First-principles data

β-bismuth monoiodide, (100) in-plane biaxial strain of +3.6% | DFT-LDA | volume: 39.7 Å³ per atom [observed: unstrained BiI (C2/m): volume 39.78 Å³/atom (diffraction)]
zincblende aluminum arsenide [F-43m, No. 216], (001) in-plane biaxial strain of -0.75% | PBEsol0 | theoretical VBM–CBM gap: 2.65 eV [observed: unstrained AlAs (F-43m): band gap 2.16 eV]
InAl5Sb6 [P3m1, No. 156] | GGA-PBEsol | theoretical minimum direct band gap: 0.578 eV
Sr2PbTiO6 [I4/m, No. 87] | HSE06 hybrid DFT | theoretical minimum direct band gap: 3.112 eV
Cd5S4Se [R3m, No. 160], 4 GPa | mBJ | effective mass of electrons: 0.23 m0
digallium pentatelluride [I4/m, No. 87] | GGA-PBEsol | B_0: 23 GPa
YScAl2O6 [P-3m1, No. 164] | GGA-PBEsol | volume: 11.0 Å³ per atom
YLuAl2O6 [P-3m1, No. 164], uniaxially strained by +3.6% along [0001], zero transverse strain | SCAN | direction-averaged hole mass m_h (harmonic mean): 1.319 m0 | E_strain: 12.62 meV per atom | uniaxial tensile stress (negative in compression): 9.717 GPa
silicon [Pm-3m, No. 221], (111) in-plane biaxial strain of -1% | PW91 | density of electronic states g(E) within roughly 0.2 eV on either side of the Fermi level: 0.417 states/eV per atom | Fermi-surface average of v_F: 12.95 10⁵ m/s
GeSi11 [P3m1, No. 156] | MACE-MPA-0 (machine-learned potential) | polycrystalline shear modulus in the Voigt-Reuss-Hill approximation: 52.01 GPa | isotropic Young's modulus in the Voigt–Reuss–Hill (VRH) scheme: 129.5 GPa | elastic constant C11: 155.6 GPa | elastic constant C12: 57.10 GPa | elastic constant C13: 32.97 GPa | elastic constant C33: 207.8 GPa
Ni4TiSiO8 [F-43m, No. 216] | GGA-PBEsol | volume: 9.7 Å³ per atom
CdI2-type palladium ditelluride, under biaxial strain of +3.6% in the (0001) plane, other dimensions fixed | GGA-PBE | theoretical VBM–CBM gap: 0.00 eV [observed: unstrained PdTe2 (C6, P-3m1): band gap 0 eV (a metal, no gap)]
Cd2SO [P4/mmm], -0.5% biaxial strain in the (110) plane | r2SCAN meta-GGA | length of lattice vector a: 3.649 Å | lattice constant c: 5.009 Å | calculated density: 6.793 g/cc | average nearest-neighbor distance: 2.504 Å | minimum distance from O to its nearest neighbors: 2.504 Å | longest O bond length in the first coordination shell: 2.593 Å
WO3 [P-421m], +1.5% uniaxial strain along [110], other dimensions held | HSE06@PBE | theoretical VBM–CBM gap: 3.03 eV [observed: unstrained WO3 (P21/c): band gap 2.8 eV (approximate)]
K2AgGaH6 [Fm-3m, No. 225] | RPBE | theoretical VBM–CBM gap: 0.00 eV
Nb8C3N5 [Amm2, No. 38], +2.25% [010] uniaxial strain | MACE-MPA-0 (machine-learned potential) | E_strain: 8.650 meV per atom | uniaxial tensile stress (negative in compression): 11.08 GPa
WMoS2Se2 [Cm], -1.5% biaxial strain in the (100) plane | r2SCAN+rVV10 | effective mass of electrons: 0.57 m0
Cu2InGaO4 [P-3m1, No. 164], (0001) in-plane biaxial strain of -1.2% | PBE+D4 | E_strain: 2.752 meV per atom | average of the two in-plane principal stresses (tension taken as positive): -2.663 GPa
In4PSb3 [P-4m2, No. 115] | WC | ΔE_f: -0.07 eV per atom
rhenium hexachloride [R-3, No. 148] | DFT-LDA | theoretical VBM–CBM gap: 0.00 eV
CuMnO2 [P-1, No. 2], 2.5 GPa | HSE06 hybrid DFT | magnetic moment per atom: 0.00 μ_B/atom
Au4Ag5Sn3 [P3m1, No. 156] | GGA-PBEsol | theoretical VBM–CBM gap: 0.00 eV
zincblende gallium nitride [F-43m, No. 216] | GGA-PBEsol | volume: 11.4 Å³ per atom [observed: GaN (P63mc): volume 11.52 Å³/atom (diffraction)]
antifluorite diiridium phosphide | optB86b-vdW | minimum optical phonon frequency ω_min at the Γ point (imaginary modes negative): 180.0 1/cm